According to DFT-r2SCAN, Gd₅O₁₂Y₃ (C2) has a bulk modulus K of 144 GPa.
At the DD-r2SCANH with spin-orbit coupling level, CaHg₂SSe₂ (Cmc2₁) shows a calculated energy gap of 1.6 eV.
According to Boltzmann equation in PET-OMat, on a structure that the potential relaxed and DFT didn't, Bi₆NpO₁₂ (R3̄) (temperature: 300, grain: 50) (remark: without scattering by spins) has a MLIP-based phonon thermal conductivity in the b direction at 300 K from Boltzmann transport theory of 1.21 W m⁻¹ K⁻¹, a MLIP-based BTE lattice thermal conductivity along c at 300 K of 1.66 W m⁻¹ K⁻¹ and an orientationally averaged lattice thermal conductivity κ_lat with grain-boundary scattering (d = 50 nm, T = 300 K, ML potential, BTE) of 1.15 W m⁻¹ K⁻¹.
According to r2SCAN+rVV10, Pr3Bi2Te (C2/c) has a G of 34 GPa and a tensile modulus of 85 GPa.
According to DFT-r2SCAN, delafossite CuO₂Sc (R3̄m) has a bulk modulus K of 150 GPa.
At the DFT-PBEsol level, a (210) slab of AlNi₂Sc (Fm3̄m) (spin-restricted) shows a workfunction of 3.8 eV.
According to DFT-r2SCAN, Fe4Co5 (I4/mmm) has a heat of formation of -0.1 eV per atom.
At the r2SCANh, of the electrons alone, at long wavelengths level, CaLaMgO₆Ta (P2₁) shows a birefringence of 0.039 and a refraction index of 1.987.
At the r2SCANh, of the electrons alone, at long wavelengths level, Ca2AlTaO6 (P21/c) shows a birefringence of 0.013 and a refraction index of 1.960.
According to DFT-r2SCAN, Ba4OF3 (R-3m) has a V/N of 22 Å³ per atom.
At the r2SCAN+rVV10 level, the (102) surface of MgHgCd2Te4 (I-42m) shows a VBM depth below vacuum of 5.5 eV.
According to phonons alone in r2SCAN, at 300 K, Cd₃Sr₄Tl (I4/mmm) has an electron λ_mfp (300 K, r2SCAN) of 6.5 nm.
At the DFT-r2SCAN level, HoPtSb (F4̄3m) shows a V/N of 23 Å³ per atom.
At the Boltzmann equation in the hybrid HSE06 level, alpha-PbO2-type GeO2 (Pbcn) shows a coherence fraction κ_C/κ_L at 300 K (HSE06, BTE) of 1.00 %, a ratio of largest to smallest principal lattice thermal conductivity at 300 K from the phonon Boltzmann equation at the HSE06 level of 1.24, a smallest principal value of the HSE06 BTE lattice thermal conductivity tensor at 300 K of 24.71 W m⁻¹ K⁻¹, a HSE06-BTE average phonon linewidth normalized by frequency at 300 K of 0.90 % and an orientation-averaged phonon thermal conductivity at 300 K calculated with the HSE06 hybrid functional of 28.2 W m⁻¹ K⁻¹. Measurements on GeO2 (P42/mnm) find a thermal conductivity of 52.9 W/(m K) (film, 1100 nm, along c, 300 K, time-domain thermoreflectance).
According to r2SCAN, for the best-conducting or the mean polarisation, Ca4MgSn3 (I4/mcm) (remark: above a zero of ε1 at 1.16 eV that is too damped to count) has an energy of the lowest-lying plasmon mode for the most conducting or the mean polarization of 12.09 eV.
At the r2SCAN+rVV10 level, AgCsTe₃Zr (Cmc2₁) shows a total magnetic moment per atom of 0.0 Bohr magnetons per atom.
According to r2SCANh, As₃Be₂PSn₂ (C2) has an electronic dielectric constant of 10.36, a frequency of the lowest Γ-point optical mode of 90 cm^-1 and a highest optical phonon frequency for q → 0 including the nonanalytic term of 560 cm^-1.
At the DFT-r2SCAN level, MoO₆Sr₃ (Cmc2₁) shows a largest squared coupling factor of the longitudinal thickness mode of 4.1 %, a piezoelectric charge coefficient d_33 along the direction of its maximum of 7.4 pC/N, a piezoelectric coefficient e_33 along the direction of its maximum of 0.58 C/m2, a maximum longitudinal piezoelectric voltage coefficient of 81.4 mV m/N, a hydrostatic piezoelectric coefficient d_h of 5.1 pC/N and a maximum shear-mode piezoelectric charge coefficient of 13.9 pC/N.
According to rev-vdW-DF2, Sm-type Li has a heat of formation of 0.0 eV per atom.
According to Boltzmann equation in r2SCAN, ilmenite-type ZnTiO3 (R-3) has a r2SCAN BTE coherent share of κ_lat at 300 K of 9.17 %, a ratio of maximum to minimum directional lattice thermal conductivity at 300 K from the Boltzmann transport equation with the r2SCAN functional of 1.20, a smallest eigenvalue of the κ_L tensor at 300 K (r2SCAN-BTE) of 5.37 W m⁻¹ K⁻¹, a r2SCAN Boltzmann-equation mean phonon linewidth relative to frequency at 300 K of 3.19 %, an average κ_L at 300 K (BTE, r2SCAN) of 6.09 W m⁻¹ K⁻¹ and a direction-averaged κ_L (r2SCAN, 300 K, 50 nm grains) of 3.6 W m⁻¹ K⁻¹.
At the DFT-r2SCAN level, Ni₅Sr₂Zn₅ (Pmmm) shows a V/N of 16 Å³ per atom.
According to TASK, MgInAlTe4 (I-4) has a calculated difference between the minimum direct gap and the fundamental gap with the TASK functional of 0.40 eV.
At the r2SCAN+rVV10 level, NbO₈Ti₃ (P2/m) shows a volumetric mass density of 4.72 g/cc, a formation energy with respect to competing phases of 9 meV per atom, a cohesion energy of 6.93 eV per atom and an electronic DOS g(E_F) of 0.39 per eV per atom.
At the r2SCANh level, O₁₅Sr₅Ta₄ (P3̄m1) shows a calculated direct band gap of 4.43 eV, a bandgap calculated with spin–orbit coupling (SOC) of 4.28 eV, a volumetric mass density of 7.31 g/cc and a formation energy with respect to competing phases of 14 meV per atom. In experiments on it, the band gap is 4.75 eV (powder) and the band gap is 4.75 eV (hexagonal, powder).
According to perturbation theory (r2SCAN), ternary skutterudite Ge₃Ir₂Se₃ (R3̄) has a high-frequency dielectric constant ε_∞ used in the AMSET calculation of 13.7.
At the DFT-HSE06 level, MnO₆Si₂Zn (P2₁/c) (temperature: 300) shows a fraction of the scattering of heat-carrying phonons arising from four-phonon (4ph) processes in an HSE06 Boltzmann transport calculation at 300 K of 10.1 % and a κ-weighted median phonon MFP (HSE06, BTE, 300 K) of 7.2 nm.
At the the bands' velocities (r2SCAN, with PBEsol's spin-orbit correction) level, OsRu₂V₅ (I4/mmm) shows a ħω_p (r²SCAN) of 3.55 eV.
At the DFT-r2SCAN level, Co₂Sc₃Si₃ (Cmcm) shows a V/N of 16 Å³ per atom.
At the DFT-r2SCAN level, CsSmO2 (P63/mmc) shows a heat of formation of -2.8 eV per atom.
At the DFT-r2SCAN level, Y₂CH (R3̄m) shows a heat of formation of -0.5 eV per atom.
According to DFT-r2SCAN, Sn₂Y (Cmmm) has a second-largest principal plasma energy ħω_p as a fraction of the largest of 1, a planar-surface α_s of 39 %, a daylight transmittance at a film thickness of 10 nm of 22 %, a −ε′/ε″ (633 nm) of 0.09, a spectral reflectance at 633 nm of 56 % and a reflectance contrast between polarisations at 633 nm of 8 points.
At the Meep, on r2SCAN with the gap of HSE06 level, Fe₄O₁₁Sr₄ (Cmmm) shows an extinction ratio of the wire-grid polariser at a wavelength of 248 nm of 19.3 dB and a wire-grid transmittance T at λ = 248 nm of 42 %.